Calculated properties

Formula & Symmetry & System & Method & Remark & Result & experiment \\
\hline
chromium(II) orthosilicate & Fddd & uniaxial [001] strain of -3% & DFT-LDA & - & net magnetization 0.00 μ_B/atom & - \\
niobium phosphide & P6$_3$/mmc & starting prototype: NiAs & DFT-LDA & - & DOS near E$_F$ (about ±0.2 eV) 0.401 states/eV per atom; total energy with respect to the I41md structure 54.23 meV/atom & - \\
In1 N7 Sc6 & R-3m & - & PET-OMAD-S+D3(BJ) (machine-learned potential) & - & formation energy from the elements -1.90 eV atom⁻¹ & - \\
C2 La6 Sn1 Zn1 & P4/mmm & - & DFT (PBEsol) & - & ρ 6.413 g/cm3; avg. NN distance r$_{NN}$ 2.771 Å; lattice parameter along the a axis 5.129 Å; length of lattice vector c 10.25 Å; average distance from the Sn site to its 12 nearest neighbors 3.646 Å & - \\
Ge1 Si1 & Pmm2 & - & B3LYP & - & calculated VBM–CBM gap 1.57 eV & Si0.5Ge0.5 (alloy, amorphous): optical gap 1.45 eV (film, hydrogenated a-Si,Ge:H, about 50 at.% Ge, glow discharge, Tauc plot) \\
RbMgCoF6 & Imma & - & PBE+U & - & max. atomic spin moment m$_s$ 3.270 Bohr magnetons & - \\
Cu3Zn2Al & P4/mmm & - & PET-OMat-S (machine-learned potential) & - & elastic modulus C$_{44}$ 86.78 GPa & - \\
β′-molybdenum(VI) oxide & - & (001) plane strained biaxially by +0.5% & DFT (PBEsol) & - & average volume per atom 13.7 A^3/atom & unstrained MoO3 (P21/c): volume 13.34 Å³/atom (diffraction) \\
AgCuPdSn & Pm & +2.4% biaxial strain in the (100) plane & DFT (PBEsol) & - & average volume per atom 16.2 A^3/atom & - \\
C4 Nb3 Ta1 & Pmm2 & - & DFT (PBEsol) & - & d$_{max}$ from Nb to its first coordination shell 2.320 Å & - \\
Si4 Ti1 W1 & Amm2 & uniaxial [100] strain of +2% & vdW-DF-C09 & - & calculated VBM–CBM gap 0.00 eV & - \\
Cu1 Ir1 Ni1 Ru1 & F-43m & - & DFT (PBEsol) & - & ρ 13.66 g/cm3; avg. NN distance r$_{NN}$ 2.541 Å; lattice parameter along the a axis 5.868 Å; average distance from the Ir site to its 8 nearest neighbors 2.541 Å & - \\
Ni1 O6 Ti2 Zn1 & R3 & uniaxial [1-100] strain of -3%, laterally clamped & WC & doubtful & m$_h$* (harmonic average over directions) 2.071 m_0 & - \\
Cu3 Ni3 Si2 & Pmm2 & - & r2SCAN meta-GGA & - & formation energy from the elements -0.24 eV atom⁻¹ & - \\
Pt1 S4 Se2 Sn2 & - & 2D sheet, +1.6% in-plane biaxial strain & DFT (PBE) & - & IP 6.38 eV & - \\
SnGeSi2O8 & Pm & +2% biaxial strain in the (001) plane, other dimensions held & HSE06@PBE & - & calculated minimum direct band gap 3.668 eV & - \\
Al2 S1 Se1 & P-6m2 & - & DFT-LDA & doubtful: it includes the strain energy of another functional's geometry & formation energy from the elements -0.81 eV atom⁻¹ & - \\
zinc-blende GaN & F-43m & - & WC & - & average volume per atom 11.4 A^3/atom & GaN (P63mc): volume 11.52 Å³/atom (diffraction) \\
Mo1 S4 W1 & P-6m2 & uniaxial [0001] strain of +3.6%, laterally clamped & HSE06@PBE & - & calculated VBM–CBM gap 1.50 eV & unstrained Mo1 S4 W1 (alloy, P63/mmc): band gap 1.4 eV (photoluminescence at ambient conditions) \\
arsenic selenide & - & 2D sheet & HSE06@PBE & - & IP 5.58 eV & - \\
Li1 S2 Sb1 & I4$_1$/amd & - & PET-MAD-S 1.6 (machine-learned potential) & - & average volume per atom 20.2 A^3/atom & - \\
Bi2 La1 O6 Sc1 & R3 & - & DFT (PBE) & - & formation energy from the elements -2.31 eV atom⁻¹ & - \\
C2 Ge2 Si3 Sn1 & Cmm2 & 2.5 GPa & GFN1-xTB (tight binding) & - & DOS near E$_F$ (about ±0.2 eV) 0.260 states/eV per atom & - \\
HfZrGeSiO8 & I-4 & +1.6% biaxial strain in the (001) plane & DFT (PBE) & - & strain perpendicular to the (001) plane -1.404 % & - \\